We ran r²SCAN on ordered Al1.5Ga0.5O3 in Cm and found that its computed largest energy gap near the Fermi level is 4.424 eV and its computed energy of the lowest unoccupied state relative to the highest occupied state is 4.424 eV. Experiment gives Al1.5Ga0.5O3 (alloy, R-3c) a band gap of 7.88 eV (film, XPS energy-loss onset).
We ran r2SCAN+D3(BJ)-ATM on M-yttrium niobate (remark: doubtful) and found that its effective mass of electrons is 1.62 mₑ.
When the (001) surface of fcc Ir in Fm-3m (9.7 Å film) is calculated with PBE, the specific surface energy is 2.80 J m-2.
When potassium triselenide (K2Se3) in Cmc21 is calculated with PBE (remark: doubtful), the low-frequency dielectric constant is 10.9.
We ran optB88-vdW on Ag substituting for Mg in Mg2Zn3O5 in R-3m (1 in 8) and found that its M_tot per cell is 1 Bohr magnetons and its maximum local spin moment is 0.349 Bohr magnetons.
When a slab model of the (11-20) surface of AlBN2 (roughly 9 Å in thickness, corresponding to a {110} face of the cubic parent) is calculated with HSE06@PBE, the computed energy gap is 3.82 eV.
When an atomically thin sheet of nickel bromide (NiBr2) in R-3m (2-layer slab) is calculated with rVV10, the cleaving energy is 0.31 J m-2.
We ran PBE+D3 on an atomically thin sheet of CdGeI6 in P312 (4-layer slab) (remark: doubtful) and found that its DOS within ~0.2 eV of EF is 0.378 states/eV per atom.
We ran r2SCAN+rVV10 on a silver substitutional on copper in CdCuF4 in I4/mcm (sublattice concentration 1/4) (remark: doubtful: it includes the strain energy of another functional's geometry) and found that its energy of substitution is 1.79 eV.
When PbSi4CGe4 in Imm2 is calculated with r²SCAN (remark: doubtful), the DOS within ~0.4 eV of EF is 0.133 states/eV per atom.
When the (010) surface of W2GeSi3 in Amm2 (4.6 Å film) is calculated with PBE, the workfunction is 4.63 eV.
When wurtzite gallium arsenide is calculated with MACE-MPA-0 (machine-learned potential), the cell volume per atom is 23.7 A^3/atom. In experiments on GaAs (F-43m), the volume is 22.59 Å³/atom (diffraction).
When A15 Ta3Au in Pm-3n is calculated with PBE, the cell volume per atom is 18.0 A^3/atom. Experimentally, it has a volume of 17.78 Å³/atom (diffraction).
When the (010) surface of YVSi2 in Pmc21 (10.8 Å film) is calculated with PBE, the DOS within ~0.2 eV of EF is 0.868 states/eV per atom.
We ran r2SCAN+rVV10 on AlGaP2 in Cm (remark: doubtful: it includes the strain energy of another functional's geometry) and found that its ΔHf is -0.62 eV atom⁻¹.
We ran r²SCAN on As substituting for Se in Zn2TeSe in P-4m2 (1 in 8) (remark: doubtful) and found that its energy of substitution is 1.83 eV.
We ran HSE06 on a slab model of the (110) surface of indium nitride (InN) (thickness of about 8 Å, with substitution of the outermost In by Ga) (remark: doubtful: this k-mesh is coarse for a metal) and found that its workfunction is 5.50 eV.
We ran r²SCAN on the (100) surface of BaCdPF in P4/nmm (8.7 Å film) and found that its computed lowest direct bandgap is 1.448 eV.
We ran MACE-MPA-0+D3(BJ) (machine-learned potential) on a neutral O vacancy (3-fold site) in Cs2PbO3 in Cmcm (36-atom cell, from the pure elements) and found that its defect formation enthalpy ΔHf is 1.58 eV.
When hexagonal close-packed aluminum(10-10) surface (7.4 Å thick layer) is calculated with r²SCAN, the specific surface energy is 0.87 J m-2. In experiments on Al (Fm-3m), the mean surface energy is 1.08 J/m² (solid at melting point).
We ran PBEsol on a neutral Si vacancy (site 2 of 4) in CSi4 in C2/m (30-atom cell) and found that its DOS within ~0.4 eV of EF is 0.159 states/eV per atom.
When ordered Sn0.25Ge0.75Te in R3m is calculated with PBEsol, the D_calc is 6.352 g/cm3, the average nearest-neighbor distance is 2.868 Å, the lattice parameter along the a axis is 8.479 Å, the c-axis lattice parameter is 10.67 Å, the average nearest-neighbor distance around Ge (CN = 6) is 3.034 Å and the average nearest-neighbor distance around Sn (CN = 6) is 3.028 Å.
We ran LDA on a (001) slab of galena (lead sulfide) in Fm-3m (14.8 Å thick layer) (remark: doubtful: it includes the strain energy of another functional's geometry) and found that its specific surface energy is 0.33 J m-2.
We ran PBE on Ga2AlP3 in P3m1 and found that its computed largest energy gap near the Fermi level is 1.575 eV and its computed energy of the lowest unoccupied state relative to the highest occupied state is 1.575 eV.